We ran PBE on FeCu3 (P4/mmm) and found that its density of states within about 0.4 eV of the Fermi level is 1.006 states/eV per atom and its largest spin moment on one atom is 2.691 μB. When Nb2CdLi2O7 (#139) is calculated with PBE, the mean electron effective mass is 0.45 electron masses. When ordered Sn0.5Ge0.5 (#166) (+2% (0001) biaxial strain) is calculated with LDA, the volume is 28 Å³ per atom. We ran PET-MAD-S 1.6 (machine-learned potential) on ordered Ta0.5Nb0.5P (#123) and found that its formation energy is -0.5 eV per atom. We ran LDA on GaBN2 (P-6m2) and found that its formation energy is -0.1 eV per atom. When Ga2ScN3 (#156) is calculated with PET-OMat-S (machine-learned potential), the shear modulus (Hill average) is 68.65 GPa, the Young's modulus (Hill average) is 178.5 GPa, the elastic constant C11 is 270.0 GPa, the elastic constant C12 is 92.39 GPa, the elastic constant C13 is 77.82 GPa and the elastic constant C33 is 304.0 GPa. When Sc2GaAlO6 (R3) (+1.5% biaxial strain in the (0001) plane) is calculated with HSEsol, the calculated band gap is 6.1 eV. We ran PBEsol on IrCu (P-6m2) (-2.25% uniaxial strain along [1-100]) and found that its mean transverse strain is 0.745 %. We ran PBE on Zn2Mg2SeTe3 (#25) (under +3.6% shear between [001] and [010]) and found that its mean distance to the nearest neighbour is 2.627 Å, its shortest distance from Se to its first shell of neighbours is 2.576 Å and its longest distance from Se to its first shell of neighbours is 2.607 Å. When VNaO2 (#12) is calculated with PBEsol, the density of states within about 0.4 eV of the Fermi level is 0.553 states/eV per atom and the largest spin moment on one atom is 1.216 μB. When VNaO2 (C2/m) is measured, the ordered moment is 0.98 μB (powder, for V). We ran HSE03 on H4CuO2Cl2 (C2/m) (remark: not the ground state) and found that its calculated band gap is 2.8 eV. When CuIrNi (#107) (P = 3 GPa) is calculated with r2SCAN, the lattice constant a is 2.626 Å, the lattice constant c is 10.53 Å, the density is 14.39 g/cm³, the mean distance to the nearest neighbour is 2.509 Å and the mean distance from the Ir site to its 12 nearest neighbours is 2.597 Å. When AlPd2Ti2P (#160) is calculated with PBE, the mean electron effective mass is 2.07 electron masses. When Os (#194) ((0001) biaxial strain, ε_∥ = +2.25%, ε_⊥ = 0) is calculated with r2SCAN, the density of states within about 0.2 eV of the Fermi level is 0.583 states/eV per atom, the mean Fermi velocity is 7.817 10⁵ m/s, the energy relative to the unstrained cell is 41.91 meV/atom and the mean in-plane stress, positive in tension is 19.96 GPa. When WTiO4 (Cmmm) is calculated with revPBE (remark: without LO-TO splitting), the highest zone-center phonon frequency is 642 cm⁻¹. When eskolaite (Cr2O3) (-0.5% (11-20) biaxial strain) is calculated with PBEsol, the volume is 9 Å³ per atom. When unstrained Cr2O3 (R-3c) is measured, the volume is 9.64 Å³/atom (diffraction). When SiCO4 (#3) (-1.2% (010) biaxial strain) is calculated with HSE06@PBE, the calculated band gap is 8.8 eV. When Nb2C (#62) (+1.5% (001) biaxial strain) is calculated with PET-OMAD-S (machine-learned potential), the energy relative to the unstrained cell is 7.067 meV/atom and the mean in-plane stress, positive in tension is 5.430 GPa. We ran PBE on Al6P5As (#156) (P = 3 GPa) and found that its mean electron effective mass is 0.32 electron masses. When Mg3N2O8 (#14) is calculated with PBE, the calculated band gap is 5.1 eV. We ran PBE on Ti2CGe MAX phase (-0.75% [0001] uniaxial strain) (remark: doubtful: it includes the strain energy of another functional's geometry) and found that its energy relative to the unstrained cell is 2.107 meV/atom. When Ge3C (#12) is calculated with r2SCAN, the lattice constant a is 7.319 Å, the lattice constant b is 7.342 Å, the lattice constant c is 6.138 Å, the density is 5.676 g/cm³, the mean distance to the nearest neighbour is 1.936 Å and the β of the conventional cell is 125.3 °. We ran r2SCAN on ordered In0.4Ga0.6Sb (#44) (-1.2% [100] uniaxial strain) (remark: doubtful: the gap is so narrow that the bands may be crossed or inverted) and found that its calculated smallest direct gap is 0.053 eV. When unstrained In0.4Ga0.6Sb (alloy, F-43m) is measured, the band gap is 0.4 eV (polycrystal, 300 K, electrical and optical). We ran PBEsol on Li2O (Pn-3m) and found that its mean electron effective mass is 0.54 electron masses.